First-principles data

Crystal, Space group, System, Theory, Volume [A^3/atom], expt.
monoclinic KLaSiS4, "P21, monoclinic", -, r²SCAN+rVV10, 25.4, -
tetragonal Lu2RuTe2, "I-42d, tetragonal", -, r²SCAN, 24.9, -
hexagonal Zr5Si3B, "P63/mcm, hexagonal", -, GGA-PBE, 17.6, -
CaAl2Cl8, C2/c, -, r²SCAN+rVV10, 26.9, -
tetragonal Cr2ThO4, "I41/a, tetragonal", -, HSE, 12.4, -
hexagonal K2Ta3Re3Se6, "P-6, hexagonal", -, r²SCAN+rVV10, 22.9, -
Rb5Pd2Cl9, C2/m, -, r²SCAN+rVV10, 28.8, -
Ca7UGe8, Cmm2, -, r²SCAN, 24.5, -
orthorhombic Ni3Pt5O12, "Immm, orthorhombic", -, r²SCAN+U, 10.9, -
orthorhombic ordered CsSnI0.5Br2.5, "Pmc21, orthorhombic", -, r²SCAN+rVV10, 39.2, -
cubic lead scandium tantalum oxide, -, -, HSE, 13.4, -
tetragonal Mg2SnS4, "I-4, tetragonal", -, r²SCAN, 24.8, -
orthorhombic monocalcium ferrite, "C2221, orthorhombic", -, GGA-PBE, 15.7, -
NH4PCl4, P21, -, r²SCAN+D4, 18.8, -
orthorhombic nickel manganite, "Imma, orthorhombic", -, PBE+U, 11.1, NiMn2O4 (Fd-3m): volume 10.77 Å³/atom (diffraction)
Lu3Pd3Tl2Ga, Amm2, -, r²SCAN, 20.4, -
rhombohedral CsTl4Br3Cl2, "R-3m, rhombohedral", -, r²SCAN, 37.5, -
La2AlMoO6, R-3, -, r²SCAN, 12.1, -
hexagonal Zr3Rh2IrSn3, "P-62c, hexagonal", -, r²SCAN, 19.1, -
hexagonal Mg3Ti2B10, "P6/mmm, hexagonal", -, GGA-PBE, 9.2, -
cubic TiAuGa, "F-43m, cubic", -, r²SCANh, 18.3, -
cubic ordered Rb0.5K0.5MgF3, "Fm-3m, cubic", -, HSE, 13.2, -
orthorhombic KBaP5, "Imm2, orthorhombic", -, r²SCAN+rVV10, 28.9, -
tetragonal tricalcium diantimonide, "I-4, tetragonal", no spin, r²SCAN+rVV10, 31.4, -